{"formula": "Rb2KIrO6", "sg": "Fm-3m, cubic", "xc": "DFT-PBEsol", "median of the optical transition energies [eV]": 1.851, "ν (Hill average)": 0.315, "longitudinal sound speed in the polycrystalline material [km s⁻¹]": 3.641, "S-wave velocity of the polycrystalline material [km s⁻¹]": 1.893, "Debye temperature from elastic wave velocities [K]": 244.2}
{"formula": "SiC", "sg": "P3m1", "case": "-1.5% biaxial strain in the (11-20) plane", "xc": "DFT-r2SCAN", "remark": "without LO-TO splitting", "highest optical phonon frequency at Γ [1/cm]": 977, "experimental value": "unstrained SiC (3-layer polytype, F-43m): highest zone-centre phonon 795 cm⁻¹ (Raman)"}
{"formula": "Bi2SO6", "sg": "Ccce", "xc": "rMS-RPBEl", "E_f [eV per atom]": -1.13}
{"formula": "NaScPb2O6", "sg": "R3, rhombohedral", "case": "-0.5% biaxial strain parallel to (10-10)", "xc": "DFT-PBEsol", "cell volume per atom [Å³ per atom]": 13.2}
{"formula": "Pd3Ga2", "sg": "I4/mmm, tetragonal", "xc": "DFT-PBEsol", "E_f [eV per atom]": -0.61}
{"formula": "Sr2LaAl9", "sg": "R-3m, rhombohedral", "xc": "OFR2", "density of states within about 0.4 eV of the Fermi energy [states/eV per atom]": 0.463}
{"formula": "Ca2AuCuP2", "sg": "P-6m2", "case": "-1% biaxial strain in the (10-10) plane", "xc": "DFT (LDA)", "density of states within about 0.2 eV of the Fermi energy [states/eV per atom]": 0.209}
{"formula": "MgHg2Cd3S3Te3", "sg": "P31m, trigonal", "xc": "SevenNet-l3i5 (machine-learned potential)", "bulk elastic modulus [GPa]": 40}